[r2SCAN meta-GGA] Mn3Si (P63/mmc): average volume per atom = 13 Å3/atom [experimental value: Mn3Si (Fm-3m): volume 11.67 Å³/atom (diffraction)]
[r2SCAN meta-GGA] hexagonal Pt3Zr: G = 108 GPa, Young modulus = 283 GPa
[r2SCAN+rVV10] SnMnBi2S6 (P4_2/nnm, no. 134): formation energy from the elements = -0.5 eV/atom
[r2SCAN+rVV10] Ni2Y2S5 (R3, no. 146): crystal density = 4.11 g/cc, decomposition energy ΔEd (compound minus competing phases) = 61 meV per atom, cohesive energy (E_coh) = 5.28 eV/atom, electronic DOS g(EF) = 0.10 per eV per atom
[r2SCAN meta-GGA] Os2MgO6 (P321, no. 150), (10-10) face: WF = 5.5 eV
[r2SCAN meta-GGA] BaAg2MnO6 (C2/m): formation energy from the elements = -1.2 eV/atom
[PBEsol+DMFT at 600 K with a fixed double counting] V2SnO6 (P-31m, no. 162), double counting: fixed, bands: pbesol, kelvin: 600: DMFT magnetic-ion character of the band-edge states (lesser of the two edge values, 0 if there is no gap or a broad band defines it) = 0.00 %
[r2SCAN meta-GGA] Y5C (C2/m): formation energy from the elements = -0.2 eV/atom
[r2SCAN0] RaLiCl3 (Pnma, no. 62): magnetization M = 0.0 μB per atom
[r2SCAN meta-GGA] GaTi5BaN2 (P-1, no. 2): formation energy from the elements = -1.0 eV/atom
[r2SCAN+rVV10] Pd3Nd2Sb4 (P6_3/mcm, no. 193): formation energy from the elements = -0.8 eV/atom
[r2SCAN+rVV10] Mo4Ga4BiSb3Se20 (P1, no. 1), nonmagnetic calculation: calculated energy gap = 0.7 eV
[r2SCAN meta-GGA] SnZr6Si2 (P-62c, no. 190): magnetization M = 0.0 μB per atom
[r2SCAN meta-GGA] Zr4NiSi4 (C2/m), (001) surface, no spin: γ_surf = 1.8 J/m²
[r2SCAN meta-GGA] Cs4CaI6 (R-3c): formation energy from the elements = -1.8 eV/atom
[r2SCAN meta-GGA] anti-CdCl2-type cesium oxide (R-3m, no. 166): magnetization M = 0.0 μB per atom